DFT results

RPBE gives LiCaGaP2 (space group #119) a cell volume per atom of 19.6 Å³/atom.
DFT-PBEsol predicts that HfSiO4 (space group #119) (remark: doubtful) has a cell volume per atom of 11.4 Å³/atom. Measurements on HfSiO4 (I41/amd) find a volume of 10.73 Å³/atom (diffraction).
DFT-PBEsol predicts that Tl (space group #225) has a cell volume per atom of 28.0 Å³/atom. In experiments on Tl (P63/mmc), the volume is 28.57 Å³/atom (297 K, diffraction).
DFT-PBE gives Cu3AsS4 (space group P-43m) a cell volume per atom of 23.7 Å³/atom. Experiment gives Cu3AsS4 (Pmn21) a volume of 18.27 Å³/atom (diffraction).
DFT (r2SCAN) predicts that Hf2P (space group #189) has a cell volume per atom of 17.7 Å³/atom.
r2SCAN+D3(BJ) predicts that beta-GeBr4 has a cell volume per atom of 34.2 Å³/atom. Experimentally, it has a volume of 34.68 Å³/atom (93 K, diffraction).
r2SCAN+D3(BJ) predicts that NbVWS8 (space group #8) has a cell volume per atom of 27.1 Å³/atom.
DFT (LDA) gives CdSc2S4 (space group #39) a cell volume per atom of 24.5 Å³/atom.